DFT results

DFT (r2SCAN) predicts that Nb4PbTa4 in No. 44 (remark: doubtful: the cells may differ in a second way, such as a distortion that only some of them made, so their differences needn't come from the stated change) has a lattice constant a of 3.430 Å, a lattice parameter b of 10.27 Å and a unit cell dimension c of 9.584 Å. hybrid DFT (HSE06) predicts that V2In in I4/mmm has a volume per atom of 16 Å³ per atom. optB88-vdW gives the (001) surface of In2HfCl2Br4 in C2/m (11.9 Å film) (remark: doubtful: it includes the strain energy of another functional's geometry) a surface energy γ of 0.2 J m-2. r2SCAN+D3(BJ)-ATM gives the (11-20) surface of Y2LuScO6 in P-6m2 (5.4 Å film) a surface energy γ of 1.6 J m-2. DFT-PBEsol gives Fe6IrRu2 in No. 71 (remark: doubtful) a volume per atom of 12 Å³ per atom. DFT-PBEsol predicts that BaNa2Se4Si in No. 121 has a volume per atom of 27 Å³ per atom. mBEEF predicts that a neutral gold-site vacancy (next to 6 Au, 2 Ga and 6 Mg) in Au6GaMg5 in No. 12 (24-atom supercell, referenced to the pure elements) (remark: doubtful: it includes the strain energy of another functional's geometry) has a formation energy of 1.0 eV. rVV10 predicts that substitutional chlorine on the tellurium site (site 1 of 7) in Mo3STe7Ti in No. 6 (1 out of 14) has a substitution energy of -0.5 eV. PBEsol+DMFT predicts that Fe2SSe2 in No. 5 has a largest persistent d-electron local moment in the paramagnet of 0.355 μB, a highest instantaneous on-site magnetic moment of the d electrons of 1.675 μB and a mass enhancement m*/m of 1.433. DFT (r2SCAN) gives Pt5Ru in No. 123 an electronic DOS in a window of about ±0.2 eV centered on the Fermi energy of 1.327 states/eV per atom. DFT-PBEsol gives an In2Sb4SnZn(100) slab in No. 121 (16.0-Å-thick slab) an E_vac − E_CBM of 4.5 eV. vdW-DF-cx predicts that CdHgS3SeZn2 in No. 8 has a me* of 0.10 m₀. HSE03 gives the (11-20) surface of Ti2SnN in P63/mmc (7.8 Å film) a theoretical band-gap energy of 0.0 eV. DFT (r2SCAN) gives monoclinic LaO4Ta a lattice constant a of 7.670 Å, a lattice parameter b of 5.577 Å, a unit cell dimension c of 7.819 Å and a conventional unit cell angle β of 101.5 °. Experimentally, LaO4Ta (P21/c) has a = 7.701, b = 5.561 Å (monoclinic P21/c, ceramic, powder XRD, on the paper's own axes). DFT (r2SCAN) gives substitutional gallium on the tin site in As3Ni4SnSr2 in No. 115 (1 out of 4) a substitution energy of -0.5 eV. r2SCAN+rVV10 predicts that a Fe4GaTi5(101) slab in No. 123 (5.7-Å-thick slab) (remark: doubtful: it includes the strain energy of another functional's geometry) has a surface energy γ of 3.0 J m-2. DFT (r2SCAN) predicts that a B2NP(110) slab in No. 26 (7.5-Å-thick slab) has an IP of 5.4 eV. DFT (r2SCAN) predicts that LaSc2Zn in No. 123 has a lattice constant a of 3.377 Å and a unit cell dimension c of 8.665 Å. r2SCAN+rVV10 predicts that neutral oxygen in an interstitial position in Br6MnRb4 in No. 167 (44-atom simulation cell) has a net magnetic moment of the simulation cell (spin only) of 20 μB and a maximum local spin moment of 4.636 μB. vdW-DF-cx gives Hf4O4TiZr3 in No. 8 an electronic DOS in a window of about ±0.4 eV centered on the Fermi energy of 0.333 states/eV per atom. hybrid DFT (HSE06) predicts that BeTe4Zn3 in No. 215 has an enthalpy of formation of -0.6 eV per atom. DFT-PBEsol predicts that AsK4PZn in No. 160 has an isotropic aggregate VS of 1.921 km s⁻¹ and a Debye temperature from elastic constants of 196.1 K. DFT-PBEsol gives a C3Hf2Nb2(001) slab in No. 12 (10.7-Å-thick slab) an electronic DOS in a window of about ±0.2 eV centered on the Fermi energy of 0.590 states/eV per atom. DFT-PBEsol gives Sc substituting for Ni in NiO in R-3m (1 in 14) a substitution energy of -5.8 eV. DFT-PBEsol predicts that a CdO6Sr2Te(010) slab in No. 12 (11.5-Å-thick slab) has an IP of 6.2 eV. r2SCAN+rVV10 predicts that AlCl6Co in No. 5 has a lattice constant a of 5.826 Å, a lattice parameter b of 10.08 Å, a unit cell dimension c of 6.027 Å, a density of 2.948 g/cc, an average nearest-neighbour interatomic distance of 2.257 Å and a conventional unit cell angle β of 108.1 °. DFT (r2SCAN) gives NbO7Y3 in No. 20 a Debye temperature from elastic constants of 549.6 K. DFT (r2SCAN) predicts that MoTa3W2 in No. 156 has a volume per atom of 17 Å³ per atom. hybrid DFT (HSE06) gives the (110) surface of Ti4TaRu5 in P4/mmm (4.3 Å film) a vacuum work function of 4.4 eV. DFT-PBEsol gives substitutional silicon on the phosphorus site in ordered GaP0.25As0.75 in No. 115 (1 out of 4) a substitution energy of 1.5 eV. DFT (LDA) gives C3Si2Ti in No. 156 a directionally averaged hole effective mass (harmonic mean) of 0.738 m₀. vdW-DF2 gives a neutral In interstitial in La14InSn in P4/mmm (32-atom cell, from the pure elements) (remark: doubtful: it includes the strain energy of another functional's geometry) a formation energy of 1.4 eV.